DFT results

MgCrCl6 [No. 148] by MS-PBEl -> net magnetic moment 0.2 μB per atom
hexagonal WC by SevenNet-0 (machine-learned potential) -> lowest optical phonon at the zone centre (negative if imaginary) 402.2 cm⁻¹
RbKCsRhH6 [No. 156] by GGA-PBEsol -> bulk modulus 11 GPa
In3PAs2 [No. 156] by GGA-PBEsol -> lowest optical phonon at the zone centre (negative if imaginary) 38.77 cm⁻¹
PbZnSeTe [Cc] by r²SCAN (remark: doubtful: this method may have relaxed the cell to another structure than the given one) -> volume 30 Å³ per atom
InAs [No. 87] by r²SCAN -> formation energy 0.1 eV per atom [measured: InAs (F-43m): formation enthalpy = -58.6 kJ/mol (298 K)]
Sc2SnSe [No. 166] by PET-OMat-S (machine-learned potential) -> lowest optical phonon at the zone centre (negative if imaginary) 99.82 cm⁻¹
LuZnSn2 [P4/nmm] by GGA-PBEsol -> lowest optical phonon at the zone centre (negative if imaginary) 47.82 cm⁻¹
YZrF6 [No. 225], +1.5% uniaxial strain along [110] by PET-OMAD-S (machine-learned potential) -> energy relative to the unstrained cell 0.295 meV/atom, uniaxial stress, positive in tension 0.294 GPa
ZnAl2SeTe3 [No. 1] by GGA-PBEsol (remark: without LO-TO splitting) -> highest zone-center phonon frequency 343 cm⁻¹
C2HgN2S2 [No. 12] by r2SCAN+rVV10+SOC -> computed band gap 2.6 eV
PtCu3 [No. 166], on the lattice of PtNi3 by HSE -> density of states within about 0.2 eV of the Fermi level 0.240 states/eV per atom, mean Fermi velocity 11.73 10⁵ m/s
ε-Au3In, +1.5% biaxial strain in the (001) plane by r²SCAN -> density of states within about 0.2 eV of the Fermi level 0.310 states/eV per atom, mean in-plane stress, positive in tension 1.409 GPa
rhombohedral BiFeO3, -2% biaxial strain in the (10-10) plane by r2SCAN+rVV10 -> net magnetic moment 0.0 μB per atom [measured: BiFeO3 (perovskite): saturation moment per atom = 0.01 μB (in a saturating field, 5 K, weak ferromagnetism of canted antiferromagnet, epitaxial film, SQUID magnetometry)]
K2ThI2Br4 [No. 12] by PET-OMat-S+D3(BJ) (machine-learned potential) -> formation energy -1.9 eV per atom
WSnO4 [Pnna] by HSE -> volume 14 Å³ per atom [measured: volume = 13.65 Å³/atom (diffraction)]